monoclinic aluminium telluride (010) [Cc, No. 9] (t_film = 12.7 Å) was studied in rev-vdW-DF2, where its calculated minimum direct energy gap equals 1.350 eV. Experiment gives bulk Al2Te3 (hexagonal, P63mc) a band gap of 2.3 eV.
Within DFT (LDA), Zr2Pd2AlSb [I-42d] is found to have a calculated minimum direct energy gap of 0.561 eV.
Within DFT-HSE06, the (100) surface of CsRb2MgBr5 [Immm] (5.2 Å film) is found to have a calculated minimum direct energy gap of 4.785 eV.
monoclinic Sr4BiBr5 (100) [C2/m, No. 12] (t_film = 9.2 Å) was studied in DFT-HSE06, where its calculated minimum direct energy gap equals 2.104 eV.
rhombohedral Cd2Zn3S3Se2 (11-20) [R3m, No. 160] (t_film = 8.0 Å) was studied in DFT-r2SCAN, where its calculated minimum direct energy gap equals 2.237 eV.
Within DFT-HSE06, the (100) surface of Pb2CdS3 [Imm2] (8.4 Å film) is found to have a calculated minimum direct energy gap of 1.943 eV.
Within rev-vdW-DF2, a 2D sheet of monoclinic titanium dibromide [C2/m, No. 12] (4 layers thick) (remark: doubtful: the gap is so narrow that the bands may be crossed or inverted) is found to have a calculated minimum direct energy gap of 0.238 eV.
A sheet of AgAuCl4 [C2/c] (2 layers) was studied in HISS+SOC, where its calculated minimum direct energy gap equals 2.976 eV.
Within DFT-HSE06, monoclinic scandium aluminate (010) [P21/m, No. 11] (t_film = 8.1 Å) is found to have a calculated minimum direct energy gap of 5.039 eV.
Within vdW-DF-cx, scheelite scandium vanadate (001) (t_film = 13.2 Å) is found to have a calculated minimum direct energy gap of 2.495 eV. In experiments on bulk ScVO4 (I41/amd), the optical gap is 3.49 eV (77 K, lowest band of the luminescence excitation spectrum).
Within DFT-HSE06, delafossite YCuO2 (10-10) [R-3m, No. 166] (t_film = 6.1 Å) is found to have a calculated minimum direct energy gap of 0.438 eV.
The (001) surface of SrMgGe [Pnma] (12.7 Å film) was studied in HISS, where its calculated minimum direct energy gap equals 0.346 eV.
Within WC, the (001) surface of LaVO4 [I41/a] (14.8 Å film) is found to have a calculated minimum direct energy gap of 3.020 eV.
The (100) surface of Ba2InO3Br [P4/nmm] (4.2 Å film) was studied in DFT-PBEsol, where its calculated minimum direct energy gap equals 2.129 eV.
Within HSE12s, trigonal Cs2PdTeO6 (11-20) [P-3m1, No. 164] (t_film = 6.4 Å) is found to have a calculated minimum direct energy gap of 4.282 eV.
rhombohedral KBiTe2 (11-20) [R-3m, No. 166] (t_film = 4.5 Å) was studied in DFT-r2SCAN, where its calculated minimum direct energy gap equals 2.013 eV.